First-principles data

rVV10 predicts that NiPtIr$_{2}$ (P4/mmm) has a volume of 14 Å³/atom.

PBEsol gives CoIrHfSc (F-43m) a volume of 16 Å³/atom.

r2SCAN+rVV10 gives Sc$_{2}$STe$_{2}$ (R-3m) (-0.8% equibiaxial strain in (0001)) a volume of 26 Å³/atom.

PBEsol gives Au$_{3}$AsSSe$_{3}$ (Cm) a volume of 24 Å³/atom.

PET-MAD-S 1.6 (machine-learned potential) gives hexagonal Ni$_{3}$N a volume of 10 Å³/atom.

r²SCAN gives BiPb$_{2}$Pd$_{8}$ (C2/m) a volume of 18 Å³/atom.

HSEsol gives Ag$_{4}$CuAu$_{4}$ (I-42m) a volume of 17 Å³/atom.

r²SCAN gives TiRh (P4/mmm) (-1.5% uniaxial strain along [001]) a volume of 15 Å³/atom. Measurements on unstrained TiRh (P4/mmm) find a volume of 14.95 Å³/atom (diffraction).